Crystal  Symmetry  System  lab value  Theory  Remark  Result
CdZnSn2O6  R3  neutral Cd vacancy, 40-atom cell  -  PBEsol  -  cell spin magnetic moment 2.001 μ_B; maximum spin magnetic moment on a single atom 0.150 μ_B
WRe2O9  P4/mmm, no. 123  nitrogen replacing oxygen (site 1 of 4), dopant: N, 11.1%  -  r²SCAN  doubtful  density of states within about 0.4 eV of the Fermi energy 0.164 states/eV per atom
Zr3CN2  I4/mmm, no. 139  neutral vacant zirconium site (next to 4 C and 2 N), 30-atom supercell, elemental reference states  -  PBE  -  energy of formation 5.85 eV
C  -  substitutional boron dopant in a sheet, dopant: B, 5.56%  -  HSE03  doubtful: the k-mesh, or the interpolation on it, may be too coarse  work function Φ 5.78 eV
Ru2Ni3PtAl6  Cm, no. 8  -  -  r²SCAN  -  ρ_calc 8.008 g cm⁻³; ⟨dNN⟩ 2.512 Å; lattice parameter a 8.154 Å; lattice parameter b 6.114 Å; unit-cell parameter c 6.449 Å; conventional unit cell angle β 108.5 degrees
(001) B1 TiC surface  -  6.4 Å thick film  work function 3.8 eV ((001) face, experiment quoted from Oshima et al.)  r²SCAN  -  work function Φ 4.40 eV
Zn3S2Se  P3m1  -  -  r²SCAN  -  lattice parameter a 3.874 Å; unit-cell parameter c 18.99 Å
(11-20) wurtzite CdSe surface  P6_3mc, no. 186  4.3 Å thick film  CdSe (wurtzite, P63mc): ionisation energy 6.62 eV (photothreshold)  BLYP+D3(BJ)  -  VBM depth below vacuum 5.81 eV
ordered Ge0.5Si0.5P  Cm, no. 8  -  -  r²SCAN  -  density of states within about 0.2 eV of the Fermi energy 0.182 states/eV per atom; mean magnitude of the group velocity on the Fermi surface 13.72 10⁵ m/s
In3P2As  I-4m2  neutral As-on-In antisite (next to 4 P), 30-atom cell, from the pure elements  -  optB88-vdW  doubtful: it includes the strain energy of another functional's geometry  energy of formation 1.61 eV
Ag3Zn7  P3m1, no. 156  -  -  PET-MAD-S 1.6 (machine-learned potential)  -  bulk modulus K 87 GPa
NiAgCu2  P2_1/m, no. 11  -  -  PBEsol  -  density of states within about 0.4 eV of the Fermi energy 0.592 states/eV per atom
(11-20) MoP surface  P-6m2, no. 187  4.9 Å thick film  -  PBEsol  -  work function Φ 4.77 eV
Mo4Te3SSe4  -  sheet  -  r²SCAN  -  average electron effective mass 0.61 m₀
(110) B2 ScAg surface  -  7.2 Å thick film  -  PBEsol  -  work function Φ 3.61 eV
(11-20) ordered Ga0.2Al0.8P surface  R3m, no. 160  3.9 Å thick film  -  PET-OMAD-S (machine-learned potential)  -  surface formation energy 0.82 J/m²
(11-20) ordered Si0.5Ge0.25Sn0.25 surface  P3m1, no. 156  4.0 Å layer with hydrogen surface passivation  -  PBEsol  -  film thickness t between the outermost non-hydrogen atom centers 2.180 Å; d_min (non-H atoms only) 2.342 Å
(10-10) PbSnS2 surface  R-3m, no. 166  5.9 Å thick film  -  LAK  -  VBM depth below vacuum 4.47 eV
ordered Sn1.5Ge0.5SiN4  Pm, no. 6  neutral germanium-on-silicon antisite (site 2 of 2), 28-atom supercell  -  HSE06@PBE  -  calculated largest spacing between adjacent energy levels near the Fermi level 2.313 eV; calculated E_LUMO − E_HOMO 2.313 eV
NiO  R-3m, no. 166  -  ordered moment 2 μB (rhombohedral, for Ni, neutron diffraction)  PW91  -  maximum spin magnetic moment on a single atom 1.355 μ_B
ordered Sn0.1Si0.4Ge0.5  Cm, no. 8  neutral tin-on-silicon antisite (site 4 of 4), 30-atom supercell, elemental reference states  -  PBEsol  -  energy of formation 0.15 eV
(100) ordered SrZr0.5Ti0.5O3 surface  I4/m, no. 87  5.7 Å thick film  -  PBE  -  calculated min. direct gap 3.562 eV
(100) orthorhombic NiSi surface  Pnma, no. 62  5.1 Å thick film  NiSi (Pnma): work function 4.82 eV  PBEsol  -  work function Φ 4.97 eV
(11-20) ordered Si0.5Ge0.5 surface  R-3m, no. 166  6.0 Å layer with hydrogen surface passivation  -  SevenNet-0 (machine-learned potential)  -  surface energy referenced to the bulk and molecular H2 0.112 J/m²